Simulation summary

crystal & symmetry & system & functional & remark & result & experimental value \\
\hline
MnFe2Ni & R-3m & (11-20) surface, 7.3 Å film & DFT (PBEsol) & doubtful & E_surf 3.08 J/m2 & - \\
LiNbOsSn & F-43m & (110) surface, 8.9 Å film & r²SCAN+D3(BJ)-ATM+SOC & - & E_vac − EF 3.97 eV & - \\
LaPt2Au2 & #71 & - & DFT (PBEsol) & - & speed of sound (shear waves, polycrystal) 1.138 km s⁻¹; Debye characteristic temperature from elastic data 142.3 K & - \\
La9In3O2 & #164 & neutral In self-interstitial (In(i)), 28-atom cell, from the pure elements & hybrid DFT (HSE06) & doubtful: it includes the strain energy of another functional's geometry & E_f 1.99 eV & - \\
YSbS3(010) surface & #11 & 8.1 Å film & hybrid DFT (HSE06) & - & average nearest-neighbour interatomic distance 2.498 Å; extent of the slab's atomic coordinates along the surface normal 6.719 Å; shortest nearest-neighbor distance 2.354 Å & - \\
C40 CrSi2 & P6222 & Mo substituting for Si, 1 in 18 & hybrid DFT (HSE06) & doubtful: it includes the strain energy of another functional's geometry & ΔE_sub 3.31 eV & - \\
luberoite (Pt5Se4) & - & - & DFT (r2SCAN) & - & unit-cell parameter a 6.611 Å; lattice parameter b 4.656 Å; unit-cell edge length c 11.21 Å; theoretical density 12.69 g/cm³; average nearest-neighbour interatomic distance 2.448 Å; angle between the a and c axes of the conventional cell 101.6 deg & a = 6.577, b = 4.61, c = 11.122 Å (X-ray diffraction, on the paper's own axes), density 12.98 g/cm³ (X-ray density, X-ray diffraction) \\
HfNb2VN4 & #156 & - & WC & - & density of states within about 0.4 eV of the Fermi energy 0.322 states/eV per atom & - \\
PtAg2(100) surface & #10 & 6.9 Å film & r²SCAN+SOC & doubtful: it includes the strain energy of another functional's geometry & E_surf 1.10 J/m2 & - \\
Ti3Al & P63/mmc & Nb substituting for Al, 1 in 6 & hybrid DFT (HSE06) & - & theoretical gap between the highest occupied and lowest unoccupied levels 0.000 eV & - \\
SrIrGaO6 & #149 & - & SevenNet-0 (machine-learned potential) & - & E_form -1.48 eV/atom & - \\
Rb2PbZnF6 & #225 & Br atom occupying a F lattice site (Br(F)), 1 in 24 & r²SCAN+D3(BJ) & doubtful: it includes the strain energy of another functional's geometry & ΔE_sub 2.85 eV & - \\
LaPtSi2 & C2/c & Ga substituting for Si (3-fold site), 1 in 16 & HISS & - & density of states within about 0.4 eV of the Fermi energy 0.294 states/eV per atom & - \\
TlSe-type InGaTe2 & I4/mcm & Fe substituting for Ga, 1 in 8 & DFT (r2SCAN) & doubtful & net spin magnetic moment per cell 5.004 μ_B & - \\
Ba2SrWO6 & #12 & Se atom occupying an O lattice site (Se(O)) (5-fold site), 1 in 24 & MS1 & - & theoretical largest Eg near the Fermi energy 2.870 eV; theoretical gap between the highest occupied and lowest unoccupied levels 2.870 eV & - \\
V3B2 & #127 & Sn atom occupying a vanadium lattice site (Sn(V)) (12-fold site), 1 in 18 & SevenNet-l3i5 (machine-learned potential) & - & ΔE_sub 2.15 eV & - \\